Benchmark for LiY3Si2O8F2 (C2/c)

Volume. Measurements give 11.80 Å³/atom (293 K, diffraction). Calculations give 11.79 Å³/atom with r2SCAN meta-GGA.